Cd2PI (P3m1), (11-20) surface, 4.3 Å film by GGA-PBE (remark: doubtful: it includes the strain energy of another functional's geometry) → surface energy 0.22 J/m²
Ti6CN5 (P2/m), titanium-site chromium (Cr_{Ti}) (site 2 of 4), substituted fraction x = 1/12 by HSEsol → net spin moment of the cell 2.416 μB, largest spin moment on one atom 2.337 μB
RhLiPb4 (I422) by GGA-PBEsol → volume 22.3 Å³ per atom
GeO2 (P43212) by MACE-MPA-0 (machine-learned potential) → formation energy -1.79 eV per atom [lab value: GeO2 (P3121): formation enthalpy = -550 kJ/mol (298 K, thermochemical tables)]
MgSiO3(001) slab (C2/m), 11.1 Å thick layer by SevenNet-0+D3(BJ) (machine-learned potential) → surface energy 1.76 J/m²
Cs2PtC2(11-20) slab (P-3m1), 8.6 Å thick layer by MACE-MPA-0 (machine-learned potential) → surface energy 0.30 J/m²
In4As3P (P-43m) by GGA-PBE → formation energy -0.25 eV per atom
ordered Si0.5Ge0.5 (Imm2), neutral vacancy on the silicon sublattice (V_{Si}), (001) orientation ({100} in tetragonal indices), in-plane biaxial strain of -1%, supercell of 32 atoms, Si-rich growth conditions by GGA-PBEsol → formation energy 2.27 eV